We ran DFT (LDA) on an ultrathin sheet of CuSn$_3$O$_4$ (copper tin oxide) (space group I4mm, No. 107) (1L) (remark: doubtful) and found that its work function is 4.75 eV.
When the Fe-Cu compound FeCu (space group P4/mmm, No. 123) is calculated with DFT (PBE), the density of states within about 0.4 eV of the Fermi level is 0.839 states/eV per atom, the spin polarisation near the Fermi level is -58.01 % and the largest spin moment on one atom is 2.611 μB. Experiment gives Fe0.5Cu0.5 (alloy, Fm-3m) an ordered moment of 2.35 μB (for Fe, low-temperature saturation magnetization).
We ran r2SCAN+rVV10 on K1 Li6 Na1 O8 Pb2 (space group P1, No. 1) and found that its electron effective mass is 0.46 electron masses.
We ran DFT (LDA) on Ge1 Sb2 Se2 Te2 (space group R$\bar{3}$m, No. 166) and found that its volume is 26.1 Å³ per atom.
We ran DFT (PBE) on the (010) surface plane of Ge1 Pd1 Pt1 Si1 (space group P2$_1$/m, No. 11) (7.2 Å thin film) and found that its density of states within about 0.2 eV of the Fermi level is 0.365 states/eV per atom.
When Ge1 Hf1 O6 Sr2 (space group Fm$\bar{3}$m, No. 225) is calculated with DFT (PBE) (remark: doubtful), the hole mass (harmonic mean over directions) is 1.208 m_e.
We ran PET-OMat-S (machine-learned potential) on the (010) surface of PdSe2 (space group Pa-3) (9.4 Å film) and found that its surface energy is 0.20 J/m².
When an ultrathin sheet of CdI2-type magnesium iodide (number of layers: 2) is calculated with HSE06@PBE, the ionization energy is 6.97 eV.
We ran DFT (PBE) on the (001) surface plane of rock-salt tin telluride (space group Fm$\bar{3}$m, No. 225) (6.3 Å thin film) and found that its ionization energy is 3.79 eV.
When a neutral V$_{\mathrm{Li}}$ center (4-fold site) in α-LiH$_2$N (space group I$\bar{4}$, No. 82) (32-atom simulation cell) is calculated with r2SCAN+D3(BJ), the net spin moment of the cell is 1 μB and the largest spin moment on one atom is 0.157 μB.
When a neutral V$_{\mathrm{O}}$ center (site 6 of 6) in Mg$_3$CdZn$_2$O$_6$ (magnesium cadmium zinc oxide) (space group P3m1, No. 156) (36-atom simulation cell) is calculated with DFT (PBE), the mean outward shift of the defect site's first shell of neighbours is -0.112 Å and the largest shift of a host atom is 0.162 Å.
We ran hybrid DFT (HSE06) on the (110) surface of zinc-blende GaSb (space group F-43m) (10.8 Å film) and found that its electron affinity is 3.74 eV. Measurements on it find an electron affinity of 4.06 eV (single crystal, (110) face, photoelectric threshold minus gap).
When F6 Mg4 O1 (space group P4$_2$/nmc, No. 137) is calculated with SevenNet-0 (machine-learned potential), the bulk modulus is 82 GPa.
We ran hybrid DFT (HSE06) on the (0001) surface of Sc2O3 (space group P-3m1) (22.2 Å film) and found that its calculated smallest direct gap is 5.654 eV. As measured, bulk Sc2O3 (bixbyite, Ia-3) has a band gap of 6.3 eV.
When a neutral Ge vacancy (site 1 of 2) in 4H-Ge (space group P63/mmc) (32-atom cell, from the pure elements) is calculated with DFT (PBE) (remark: doubtful), the formation energy is 2.12 eV.
When the (010) surface of ZrP2 (space group Pnma) (5.3 Å film) is calculated with DFT (PBE), the mean distance to the nearest neighbour is 2.348 Å, the distance between the film's outermost nuclei is 3.923 Å and the shortest distance between two atoms is 2.203 Å.
We ran SevenNet-0 (machine-learned potential) on a Bi$_{\mathrm{Si}}$ center in HfNi$_2$Si$_2$ (hafnium nickel silicide) (space group I4/mmm, No. 139) (substituted fraction x = 1/10) and found that its substitution energy is 3.10 eV.
We ran SevenNet-0 (machine-learned potential) on a neutral V$_{\mathrm{Ti}}$ center (5-fold site) in Ba$_2$YTi$_3$O$_8$ (barium yttrium titanium oxide) (space group P4/mmm, No. 123) (supercell size: 28 atoms, reference: pure elements) and found that its formation energy is 1.02 eV.
We ran DFT (PBEsol) on a C$_{\mathrm{N}}$ center (next to 1 Ge and 2 Si) in ordered Ge$_{0.5}$Si$_{2.5}$N$_4$ (space group I$\bar{4}$, No. 82) (substituted fraction x = 1/16) and found that its calculated widest gap near the Fermi level is 2.183 eV and its calculated gap between filled and empty levels is 0.751 eV.
We ran DFT (PBE) on Al1 La1 O6 Sc1 Y1 (space group I$\bar{4}$, No. 82) and found that its calculated band gap is 3.50 eV.
When Sc$_2$AlGaO$_6$ (scandium aluminum gallium oxide) (space group R3, No. 146) is calculated with DFT (PBEsol), the calculated band gap is 4.44 eV.
We ran HSE06@PBE on the (11-20) surface of CuPt-ordered InGaP2 (space group R3m) (8.1 Å film) and found that its calculated smallest direct gap is 2.135 eV. Experiment gives bulk InGaP2 (CuPt-ordered, R3m) a band gap of 1.8 eV (298 K, approximate, spontaneously ordered sample).
When rock-salt LuSe (space group Fm-3m) is calculated with DFT (PBE), the formation energy is -1.60 eV per atom.
We ran DFT (PBE) on the (001) surface plane of yttrium tantalate (space group P2$_1$/c, No. 14) (7.5 Å thin film) and found that its mean distance to the nearest neighbour is 1.964 Å, its distance between the film's outermost nuclei is 6.763 Å and its shortest distance between two atoms is 1.849 Å.
When a neutral Li interstitial in SC16 GaAs (space group Pa-3) (32-atom cell, As-rich) is calculated with DFT (PBE) (remark: doubtful: it includes the strain energy of another functional's geometry), the formation energy is 0.71 eV.
We ran DFT (PBEsol) on ordered ZnS$_{0.5}$Se$_{0.5}$ (space group R3m, No. 160) and found that its volume is 20.8 Å³ per atom.
We ran DFT (LDA) on the (100) surface plane of Sc$_3$CoC$_4$ (scandium cobalt carbide) (space group Immm, No. 71) (6.8 Å thin film) and found that its density of states within about 0.2 eV of the Fermi level is 0.762 states/eV per atom.
When the (10$\bar{1}$0) surface plane of hafnium indium carbide MAX phase (14.4 Å thin film) is calculated with MACE-MPA-0 (machine-learned potential), the surface energy is 2.10 J/m².
When a neutral V$_{\mathrm{O}}$ center (next to 2 La and 2 Y) in LaY$_2$LuO$_6$ (lanthanum yttrium lutetium oxide) (space group Pm, No. 6) (30-atom simulation cell) is calculated with DFT (PBEsol), the mean outward shift of the defect site's first shell of neighbours is 0.013 Å and the largest shift of a host atom is 0.069 Å.
When CoNiCu (space group Imm2) is calculated with PET-OMat-S (machine-learned potential) (remark: without LO-TO splitting), the highest zone-center phonon is 257 cm⁻¹.
When the (11$\bar{2}$0) surface plane of ordered Sc$_{0.75}$In$_{0.25}$N (space group R$\bar{3}$m, No. 166) (8.0 Å thin film) is calculated with WC, the ionization energy is 3.43 eV.
When the (10$\bar{1}$0) surface plane of yttrium fluoride (space group P$\bar{3}$m1, No. 164) (10.2 Å thin film) is calculated with PBE0@PBE, the ionization energy is 11.08 eV.